First-principles data

compound	space group	system	method	remark	result	measured
body-centered cubic potassium	-	ε_[110] = -1%, uniaxial	r2SCAN	-	resistivity at 300 K 3.6 μΩ cm	unstrained K (bcc, Im-3m): resistivity = 7 μΩ cm
HfTi2CN2	P3m1	-	r2SCAN	-	density of states within about 0.2 eV of the Fermi level 0.353 states/eV per atom	-
C3Si5	P-4m2	-	PBEsol	-	density 3.018 g/cm³; mean distance to the nearest neighbour 1.950 Å; lattice constant a 3.185 Å; lattice constant c 9.573 Å; mean distance from the C site to its 4 nearest neighbours 1.908 Å	-
zinc-blende CdS	F-43m	at 2 GPa	GW (G₀W₀@PBEsol)	-	calculated smallest direct gap 1.978 eV	CdS (sphalerite, F-43m) at ambient pressure: band gap = 2.42 eV (298 K)
GaAl2N3	I4/mmm	+3% uniaxial strain along [100], other dimensions held	PBEsol	-	energy relative to the unstrained cell 12.53 meV/atom; uniaxial stress, positive in tension 15.39 GPa	-
fcc Ir	Fm-3m	+3.6% uniaxial strain along [001]	PBEsol+SOC	-	volume 14.4 Å³ per atom	unstrained Ir (Fm-3m): volume = 14.15 Å³/atom (diffraction)
SnGe	F-43m	-	PBE	-	volume 30.0 Å³ per atom	-
ZnO	F-43m	+2.4% uniaxial strain along [110]	rigid-ion Morse (force field)	-	volume 11.7 Å³ per atom	unstrained ZnO (P63mc): volume = 11.90 Å³/atom (293 K, diffraction)
Li3In2	R-3m	strained +1.5% in shear between [1-100] and [0001]	PBEsol	-	mean distance to the nearest neighbour 2.815 Å; shortest distance from Li to its first shell of neighbours 2.771 Å; longest distance from Li to its first shell of neighbours 3.281 Å	-
CsCl-type rhodium aluminide	-	at p = 3 GPa	LDA	-	density of states within about 0.2 eV of the Fermi level 0.260 states/eV per atom; mean Fermi velocity 5.304 10⁵ m/s	-
B1 calcium telluride	-	-	LDA	-	calculated smallest direct gap 2.470 eV	-
delafossite PtCoO2	-	biaxially strained by +4.5% in the (0001) plane	PBE+U	doubtful	density of states within about 0.2 eV of the Fermi level 0.115 states/eV per atom	-
macedonite (lead titanate)	-	-	PBEsol	-	lattice constant a 3.861 Å; density 7.924 g/cm³; mean distance to the nearest neighbour 1.991 Å; longest distance from O to its first shell of neighbours 1.967 Å	a = 3.903, c = 4.152 Å (tetragonal perovskite), density = 7.82 g/cm³ (macedonite, tetragonal, natural mineral)
rock-salt barium sulfide	Fm-3m	at p = 1 GPa	PBEsol	-	shear modulus (Hill average) 26.83 GPa; Young's modulus (Hill average) 68.51 GPa; elastic constant C11 115.6 GPa; elastic constant C12 18.87 GPa; elastic constant C44 17.69 GPa	-
fcc calcium	-	biaxially strained by -4.5% in the (001) plane, cell otherwise fixed	PBE+D3(BJ)	-	density of states within about 0.2 eV of the Fermi level 1.183 states/eV per atom; mean Fermi velocity 3.160 10⁵ m/s; Drude plasma energy (mean over directions) 3.283 eV; Drude plasma energy (in the basal plane) 3.335 eV; Drude plasma energy (along c) 3.176 eV; resistivity times mean free path, ρλ (mean over directions) 13.44 10⁻¹⁶ Ω m²	-
CsCl-type OsAl	-	-	LDA	-	volume 13.1 Å³ per atom	-
zinc-blende GeC	F-43m	-	PET-OMAD-S (machine-learned potential)	-	bulk modulus 177 GPa	-
thallium chloride	Fm-3m	-	r2SCAN	-	lattice constant a 6.429 Å; density 5.996 g/cm³; mean distance to the nearest neighbour 3.214 Å	density = 6.37 g/cm³ (NaCl structure); TlCl (Fm-3m): a = 6.3 Å (film)
rhombohedral germanium telluride	-	at p = 2 GPa	HSE06@PBE	-	calculated band gap 0.65 eV	GeTe (R3m) at ambient pressure: optical gap = 0.8 eV (crystalline, approximate absorption edge, probably Burstein-shifted above the true gap)
TiAl2B6	R-3m	-	PET-OMAD-S (machine-learned potential)	-	volume 8.4 Å³ per atom	-
Pb2CdTe3	P-3m1	-	PET-OMat-S (machine-learned potential)	-	volume 33.2 Å³ per atom	-
YPd2Si2	I4/mmm	-	PBE	-	volume 17.2 Å³ per atom	-
Ti2Sn	P6_3/mmc	-	PBE	doubtful	density of states within about 0.2 eV of the Fermi level 0.650 states/eV per atom	-
cubic potassium bismuthide	-	lattice parameters set to K3Sb values	HSE06@PBE	-	calculated band gap 0.91 eV	-